[GGA-PBE] NiPt₂CoSi₄ [Pm, No. 6]: lattice constant a = 5.321 angstrom, lattice parameter b = 3.479 angstrom, lattice parameter c = 5.902 angstrom, crystal density = 9.426 g/cm3, mean nearest-neighbour distance = 2.336 angstrom, lattice parameter β (conventional cell) = 90.55 degrees
[GGA-PBE] Ba2TiSnO6 [Amm2], -2% uniaxial strain along [001]: harmonic average of the effective mass of holes over crystal directions = 1.220 mₑ, strain-induced change in total energy = 3.380 meV atom⁻¹, uniaxial normal stress (compression negative) = -3.677 GPa
[MACE-MPA-0+D3(BJ) (machine-learned potential)] Cu2O [Pn-3m], +3% uniaxial strain along [111] (remark: without LO-TO splitting): highest optical phonon frequency at Γ = 640 cm^-1 [experiment: unstrained Cu2O (cuprite, Pn-3m): highest zone-centre phonon 605 cm⁻¹ (single crystal, infrared reflectance with Kramers-Kronig transformation)]
[SevenNet-0 (machine-learned potential)] Sn₂CaSrO₆ [P4/mmm, No. 123] (remark: without LO-TO splitting): highest optical phonon frequency at Γ = 747 cm^-1
[optB88-vdW] PtAgCuAl [Pmmm]: formation energy from the elements = -0.34 eV/atom
[MACE-MPA-0 (machine-learned potential)] Ge₂ZrTiO₈ [Pmm2, No. 25] (remark: doubtful: it relaxed to a cell whose proportions differ from the given one's by over 8%): formation energy from the elements = -2.39 eV/atom
[GGA-PBE] SnMg₂O₄ [Pbam, No. 55]: formation energy from the elements = -2.25 eV/atom
[GGA-PBE] Zr₂HfGeO₈ [P-42m, No. 111], at 7.5 GPa: theoretical lowest direct bandgap = 4.162 eV
[GGA-PBE] NiK₅As₂ [P6₃/mmc, No. 194]: magnetization M = 0.13 μ_B/atom
[MACE-MPA-0 (machine-learned potential)] CuBS₂ [I-42d, No. 122], +1% biaxial strain in the (001) plane: mean atomic volume = 14.4 Å^3/atom
[rev-vdW-DF2] MoTiSe₂Te₂ [P3m1, No. 156]: mean atomic volume = 23.6 Å^3/atom
[rev-vdW-DF2] GeSb2Se4 [I-4m2]: lattice constant a = 5.714 angstrom, lattice parameter c = 11.25 angstrom, crystal density = 5.715 g/cm3, mean nearest-neighbour distance = 2.822 angstrom, minimum Ge–neighbor distance d_min = 2.780 angstrom
[BLYP] Zr3Hf3N8 [R-3m]: formation energy from the elements = -1.67 eV/atom
[HSE] MoMnS₃ [P2₁/m, No. 11], on the lattice of TiMoS3: magnetization M = 0.78 μ_B/atom
[PET-OMat-S (machine-learned potential)] LiCrSSe [R3m]: frequency of the lowest Γ-point optical mode (negative values denote imaginary frequencies) = 160.0 cm^-1
[PET-OMat-S (machine-learned potential)] ordered Cd₀.₅Zn₀.₅O [R3m, No. 160], +3.38% shear strain between [11-20] and [0001]: strain-induced change in total energy = 1.216 meV atom⁻¹, τ_shear = 0.775 GPa